With r²SCAN, we obtain for Pd6AuLi (P4/mmm) a c33 of 184.0 GPa, a c44 of 65.08 GPa, a Hill-averaged Poisson ratio of 0.366, an aggregate compressional wave velocity V_P of 4.268 km s⁻¹, a transverse acoustic velocity v_T in polycrystalline form of 1.959 km s⁻¹ and a θ_D from the mean sound velocity of 267.2 K. With r²SCAN, we obtain for ScInSe2 (R-3m) a reciprocal of the direction-averaged inverse hole effective mass of 0.207 mₑ, a Hill shear modulus of 26.66 GPa, an aggregate Young's modulus Y (VRH) of 66.92 GPa, a c11 of 84.94 GPa and a c12 of 23.42 GPa. With r2SCAN+rVV10, we obtain for MgPbSe4Sn2 (Cmmm) (remark: doubtful: it includes the strain energy of another functional's geometry) a formation enthalpy of -0.72 eV/atom. With GGA-PBEsol, we obtain for stannite CZSiS (I-42m) a reciprocal of the direction-averaged inverse hole effective mass of 0.486 mₑ and a median photon energy hν for optical transitions of 5.213 eV. With SevenNet-0+D3(BJ) (machine-learned potential), we obtain for CdP4SeTl4 (R3m) ([1-100] axis strained uniaxially by +1.2%) an E(ε) − E(0) of 0.455 meV per atom and a uniaxial stress (tension positive) of 0.445 GPa. Calculations on NbO5Ta (Pm) (external pressure of 5 GPa) with HSE06@PBE yield a theoretical band-gap energy of 3.84 eV. With GGA-PBEsol, we obtain for KZnN3O6 (R3) (on the lattice of KCdN3O6) a Hill-averaged Poisson ratio of 0.248, an aggregate compressional wave velocity V_P of 3.161 km s⁻¹, a transverse acoustic velocity v_T in polycrystalline form of 1.830 km s⁻¹ and a θ_D from the mean sound velocity of 252.6 K. Calculations on 4H-elemental silver (P63/mmc) with PBEsol+SOC yield a N(E) within ~0.2 eV of E_F of 0.279 states/eV per atom and an average Fermi velocity of 13.48 10⁵ m/s. With vdW-DF3-opt2, we obtain for C18H12Br4 (P-1) (+1.2% biaxial strain in the (001) plane) a theoretical band-gap energy of 1.52 eV. With GFN1-xTB (tight binding), we obtain for Ge9C7 (P3m1) (remark: doubtful: it relaxed to a cell whose proportions differ from the given one's by over 8%) a theoretical band-gap energy of 0.00 eV. With r²SCAN, we obtain for AuNiPt2Sc4 (R-3m) a mass density of 9.664 g/cm^3, an average nearest-neighbour interatomic distance of 2.761 Å, an a-axis lattice constant of 4.634 Å, a length of lattice vector c of 22.89 Å and an average distance from the Au site to its 8 nearest neighbors of 2.884 Å. With GGA-PBEsol, we obtain for Al8Fe4La (I4/mmm) (-2.25% (001) biaxial strain, out-of-plane dimension fixed) a N(E) within ~0.4 eV of E_F of 0.627 states/eV per atom, a spin polarization ratio near the Fermi energy of -26.63 %, a maximum site-projected spin moment of 1.360 Bohr magnetons, a spin-orbit-induced magnetic anisotropy energy (positive for an easy axis) of -0.097 meV per atom, a K_MCA (> 0 for an easy axis) of -1.103 MJ/m³ and a local orbital moment on the most magnetic species of 0.043 Bohr magnetons. With HSE, we obtain for BaSbO3 (C2/m) a theoretical band-gap energy of 1.57 eV. Experimentally, BaSbO3 (breathing-distorted cubic perovskite, Fm-3m) has a smallest direct gap of 2.54 eV (powder, 300 K, diffuse reflectance spectroscopy). Calculations on C6H2Br4 (P21/c) with r2SCAN+D3(BJ) yield a conduction-band effective mass of 1.41 mₑ. With LDA (VWN), we obtain for calcium astatide (P-3m1) (under biaxial strain of +3% in the (0001) plane) a reciprocal of the direction-averaged inverse hole effective mass of 0.550 mₑ. Calculations on LuO8ScTa2 (P2) with r²SCAN yield a theoretical band-gap energy of 4.60 eV. With HSE, we obtain for Mg3Se3TeZn (Pm) a theoretical smallest direct gap of 2.865 eV. Calculations on Hf4Zn2Sn5 (P2/m) with GGA-PBEsol yield a N(E) within ~0.4 eV of E_F of 0.568 states/eV per atom. With SCAN, we obtain for BeBiPSn (Cc) a theoretical band-gap energy of 0.00 eV. With MACE-MPA-0 (machine-learned potential), we obtain for FeGeHf2 (Cmcm) (remark: without LO-TO splitting) a maximum zone-center phonon frequency (no LO-TO splitting) of 190 cm⁻¹. Calculations on MgMnMo2O8 (P2) (+1% biaxial strain in the (010) plane) with HSE yield a maximum distance from O to its first-shell neighbors of 2.184 Å and a (010) out-of-plane strain of -0.892 %. Calculations on Ga2STe (R3m) ([1-100] axis strained uniaxially by -3%) with GW (G0W0 from r2SCAN) yield a theoretical smallest direct gap of 1.561 eV. Calculations on Ta8SeS3 (I4mm) (at 12 GPa) with BEEF-vdW yield a theoretical band-gap energy of 0.00 eV. Calculations on CdPb4S5 (I4/mmm) with r²SCAN yield a V/N of 25.7 Å^3/atom. Calculations on As3Ga4In3Sb4 (R3m) (under biaxial strain of +3.6% in the (0001) plane) with MACE-MPA-0 (machine-learned potential) yield an E(ε) − E(0) of 21.92 meV per atom and an average in-plane stress (tensile positive) of 3.173 GPa. Calculations on Al2Co2Ti (R3m) ([0001] axis strained uniaxially by -3%) with PET-OMat-S (machine-learned potential) yield a V/N of 13.3 Å^3/atom. With rev-vdW-DF2, we obtain for Hg4SSe3 (Pm) a median photon energy hν for optical transitions of 3.456 eV. With GGA-PBEsol, we obtain for AsPdPt2Te (P21/m) a V/N of 18.8 Å^3/atom. With GW (G0W0 from r2SCAN), we obtain for Ca10N4S3Se (P1) a theoretical band-gap energy of 2.26 eV. Calculations on thallium hexachlorostannate (Fm-3m) (under biaxial strain of -0.75% in the (001) plane) with GGA-PBEsol yield a mass density of 5.157 g/cm^3, an average nearest-neighbour interatomic distance of 2.666 Å, a shortest Cl–X distance (X in the first shell) of 2.436 Å, a maximum distance from Cl to its first-shell neighbors of 2.444 Å and a (001) out-of-plane strain of 0.782 %. With PET-OMat-S (machine-learned potential), we obtain for CaScSb2 (I4/mmm) (+3.6% biaxial strain in the (001) plane, other dimensions held) an E(ε) − E(0) of 19.60 meV per atom and an average in-plane stress (tensile positive) of 2.871 GPa. With evGW0@PBEsol, we obtain for B4CCl6O (R3m) (external pressure of 0.5 GPa) a theoretical smallest direct gap of 7.181 eV.